Computed values

| Compound | Space group | Case | experiment | Theory | Result |
|---|---|---|---|---|---|
| ScRuPd | Imma | - | - | MACE-MPA-0 (machine-learned potential) | bulk modulus K 145 GPa |
| InGaO3 | R32 | -2% biaxial strain in the (0001) plane | unstrained InGaO3 (P63/mmc): volume = 11.42 Å³/atom (diffraction) | PET-MAD-S 1.6 (machine-learned potential) | volume per atom 11 Å3/atom |
| BiMn₂SbO₆ | #146 | spin-paired calculation | - | PBEsol+U | E − E_FM (FM-initialized reference) 3495 meV per Mn atom |
| InB₄N₄P | #160 | - | - | GGA-PBE | volume per atom 9 Å3/atom |
| CoCu | #187 | under uniaxial strain of +2% in the [11-20] direction, other dimensions fixed | - | GGA-PBEsol | mean distance to the closest neighbouring atom 2.473 Å; shortest Co–X distance (X in the first shell) 2.473 Å; distance from cobalt to the furthest atom in its first coordination sphere 2.542 Å |
| TaMoN₂ | #164 | - | - | MACE-MPA-0 (machine-learned potential) | bulk modulus K 378 GPa |
| TiS2 | P-3m1 | - | - | PBE+D3(BJ) | density of states within about 0.2 eV of the Fermi energy 0.182 states/eV per atom; Fermi velocity averaged over the Fermi surface 3.386 10⁵ m/s; Voigt–Reuss–Hill shear modulus 35.51 GPa; E_VRH 84.69 GPa; C11 147.4 GPa; C12 28.51 GPa |
| Mg3Zn4O7 | R3m | - | - | SevenNet-l3i5 (machine-learned potential) | lowest Γ-point phonon frequency excluding acoustic modes (imaginary reported as negative) 47.10 cm⁻¹ |
| RbLaAu4O8 | I-4 | -2.4% biaxial strain in the (001) plane | - | GGA-PBEsol | volume per atom 14 Å3/atom |
| MnFeNi2 | P4/mmm | - | - | MACE-MPA-0 (machine-learned potential) | Voigt–Reuss–Hill shear modulus 98.45 GPa; E_VRH 246.4 GPa; Poisson's ratio (Hill) 0.252; aggregate compressional wave velocity V_P 6.019 km/s; v_t (polycrystal) 3.468 km/s; Debye characteristic temperature from elastic data 506.9 K |
| Fe2Co3Pt | Cmmm | -0.8% biaxial strain in the (100) plane | - | EAM (force field) | ΔE vs. the undeformed cell 1.852 meV per atom; average in-plane normal stress (+ tensile, − compressive) -3.308 GPa |
| CrAlO₂Cl₂ | #25 | - | - | LDA (VWN) | total magnetic moment per atom 0.5 Bohr magnetons per atom |